compound & space group & case & measured & functional & remark & result \\
\hline
Pd2Co3Ni2 & R3m & -3% biaxial strain in the (11-20) plane & - & r2SCAN & - & N(E) within ~0.2 eV of E$_{F}$ 1.019 states/eV per atom; DOS spin polarization near E$_{F}$ -73.94 %; largest atomic spin magnetic moment 2.035 Bohr magnetons \\
CuAg$_{7}$ & Fm$\bar{3}$m & (100) plane strained biaxially by +1% & - & GFN1-xTB (tight binding) & - & strain-induced change in total energy 1.250 meV per atom; average in-plane stress (tensile positive) 1.155 GPa \\
TaMoRh2 & P4/mmm & at 7.5 GPa & - & PBEsol & - & N(E) within ~0.4 eV of E$_{F}$ 0.685 states/eV per atom \\
KBiRu2O6 & P4/mmm & - & - & LAK & doubtful: it includes the strain energy of another functional's geometry & formation enthalpy -1.32 eV atom⁻¹ \\
ScPdSn & P$\bar{6}$2m & uniaxial strain ∥ [0001]: +2% & - & PET-OMat-S (machine-learned potential) & - & mean atomic volume 20.0 Å³ per atom \\
ordered Hf$_{0.5}$Zr$_{0.5}$O$_{2}$ & P$\bar{4}$m2 & (001) plane strained biaxially by -1.2% & - & AM05 & - & effective mass of electrons 0.85 m0 \\
Ba$_{5}$As$_{2}$OSe & P4/mmm & in the Ba$_{5}$Sb$_{2}$OSe lattice & - & MACE-MPA-0 (machine-learned potential) & - & modulus of rigidity (Hill average) 16.33 GPa; E$_{Hill}$ 40.18 GPa; elastic constant C$_{11}$ 55.52 GPa; elastic constant C$_{12}$ 7.05 GPa; elastic constant C$_{13}$ 13.07 GPa; elastic constant C$_{33}$ 46.25 GPa \\
Ba$_{2}$Au$_{3}$Se$_{2}$Te$_{2}$ & I4/mmm & - & - & WC & - & calculated energy band gap 0.00 eV \\
Nb5Mo & Cmmm & - & - & PET-OMat-S (machine-learned potential) & - & lowest q = 0 optical phonon frequency ν$_{opt}$ (minus sign if imaginary) 111.7 cm^-1 \\
In$_{4}$NSb$_{3}$ & R3m & - & - & PBEsol & - & N(E) within ~0.2 eV of E$_{F}$ 0.208 states/eV per atom \\
NbSe2 & P63/mmc & -3% biaxial strain in the (0001) plane & unstrained NbSe2 (trigonal prismatic polymorph): band gap = 0 eV (a metal, no gap) & optB88-vdW & - & calculated energy band gap 0.00 eV \\
Sr$_{4}$CuAuBi$_{2}$ & P4/mmm & - & - & MN15 & - & calculated min. direct gap 1.389 eV \\
FePd$_{3}$B$_{4}$ & Pmm2 & FM configuration & - & r2SCAN & - & largest atomic spin magnetic moment 2.202 Bohr magnetons \\
InMnVF$_{6}$ & P312 & - & - & r2SCAN & - & lattice parameter a 5.502 Å; c 5.661 Å; calculated density 3.745 g/cm³; mean NN distance 2.059 Å; distance from vanadium to the closest atom in its first coordination shell 1.958 Å; largest V–ligand distance in the first coordination shell 1.958 Å \\
Pb2HfSnO6 & Fm-3m & - & - & HISS & - & calculated min. direct gap 4.295 eV; direction-averaged hole mass m$_{h}$ (harmonic mean) 0.543 m0 \\
TiNiAl$_{2}$ & P4/mmm & - & - & LDA & - & mean atomic volume 13.3 Å³ per atom \\
Y4PdAu2Zn & R-3m & - & - & PBEsol & - & N(E) within ~0.2 eV of E$_{F}$ 0.607 states/eV per atom \\
Ta$_{6}$W$_{5}$Nb & Immm & -1.5% (001) biaxial strain, out-of-plane dimension fixed & - & N12 & - & calculated energy band gap 0.00 eV \\
Na$_{2}$LiCoH$_{6}$ & P$\bar{3}$m1 & - & - & r²SCANh & - & mean atomic volume 10.3 Å³ per atom \\
Ga$_{2}$Si$_{2}$O$_{7}$ & C2/m & - & - & r2SCAN & - & direction-averaged hole mass m$_{h}$ (harmonic mean) 1.622 m0; modulus of rigidity (Hill average) 41.32 GPa; E$_{Hill}$ 115.6 GPa; ν$_{VRH}$ 0.399; longitudinal sound velocity v$_{l}$ (polycrystalline) 7.425 km s⁻¹ \\
magnesium acetylide (MgC$_{2}$) & P4$_{2}$/mnm & (110) plane strained biaxially by -0.75% & - & r2SCAN & - & direction-averaged hole mass m$_{h}$ (harmonic mean) 1.407 m0; strain-induced change in total energy 0.991 meV per atom; average in-plane stress (tensile positive) -1.610 GPa \\
potassium trifluoroargentate(II) (KAgF$_{3}$) & Pm$\bar{3}$m & - & - & LDA & doubtful: it includes the strain energy of another functional's geometry & formation enthalpy -2.02 eV atom⁻¹ \\
HfSSe & P6$_{3}$mc & - & - & r²SCAN+rVV10 & - & lattice parameter a 3.687 Å; c 12.22 Å; calculated density 6.683 g/cm³; mean NN distance 2.580 Å; distance from selenium to the closest atom in its first coordination shell 2.666 Å; largest Se–ligand distance in the first coordination shell 2.666 Å \\
Ag2Se3 & Immm & - & - & r2SCAN & - & mean atomic volume 22.7 Å³ per atom \\
TaSn$_{2}$ & Fddd & - & - & r2SCAN & - & N(E) within ~0.4 eV of E$_{F}$ 0.475 states/eV per atom \\
Au$_{2}$Sn$_{3}$ & P6$_{3}$/mmc & - & - & v2-sregTM & - & N(E) within ~0.2 eV of E$_{F}$ 0.442 states/eV per atom \\
LaNb$_{2}$Si$_{2}$C & P4/mmm & - & - & PBEsol & - & mean atomic volume 17.3 Å³ per atom \\
Sr3PtAl2InSb2 & Amm2 & - & - & PBEsol & - & N(E) within ~0.2 eV of E$_{F}$ 0.302 states/eV per atom \\
TiVN$_{2}$ & R$\bar{3}$m & (0001) plane strained biaxially by -2.25% & - & TM & - & N(E) within ~0.2 eV of E$_{F}$ 0.590 states/eV per atom \\
γ-cesium lead triiodide & Pnma & (001) plane strained biaxially by -0.75% & unstrained CsPbI3 (Pnma): volume = 44.51 Å³/atom (295 K, diffraction) & HSE06 & - & mean atomic volume 47.1 Å³ per atom \\
K$_{2}$PdSe$_{2}$ & Cmc2$_{1}$ & - & - & PBEsol & - & total (electronic + ionic) dielectric constant 10.2 \\
B$_{4}$NP$_{2}$As & Pmm2 & - & - & PBEsol & - & formation enthalpy -0.18 eV atom⁻¹ \\